NaAlSe2 (I4/mcm): theory against experiment

Lattice constant c
- calculated, DFT-PBEsol: 6.308 Å
- calculated, hybrid DFT (HSE06): 6.335 Å
- calculated, DFT (r2SCAN): 6.338 Å
- experiment: 6.16 Å (diffraction cell quoted from ICSD 44704)

Lattice constant a
- calculated, DFT (r2SCAN): 7.638 Å
- calculated, DFT-PBEsol: 7.54 Å
- calculated, hybrid DFT (HSE06): 7.643 Å
- experiment: 7.76 Å (diffraction cell quoted from ICSD 44704)